DFT results

face-centered cubic silver | PBEsol | avg. Fermi velocity v$_{F}$ 14.12 10⁵ m/s | free-carrier plasma energy averaged over all directions 9.204 eV | directionally averaged resistivity–mean free path product 8.348 10⁻¹⁶ Ω m² [experiment: plasma energy = 8.9 eV (Drude fit to optical data)]
B2 IrAl (space group Pm-3m), at 10 GPa | PBE | avg. Fermi velocity v$_{F}$ 4.722 10⁵ m/s | G$_{VRH}$ 107.2 GPa | aggregate Young's modulus Y (VRH) 284.7 GPa | elastic modulus C$_{11}$ 363.7 GPa | elastic modulus C$_{12}$ 230.0 GPa | elastic modulus C$_{44}$ 147.2 GPa
ZnIn2 (space group Fm-3m) | WC (remark: doubtful) | avg. Fermi velocity v$_{F}$ 13.81 10⁵ m/s
AuCu3-type In$_{3}$Y, pressurized to 6 GPa | LDA (remark: doubtful) | avg. Fermi velocity v$_{F}$ 6.861 10⁵ m/s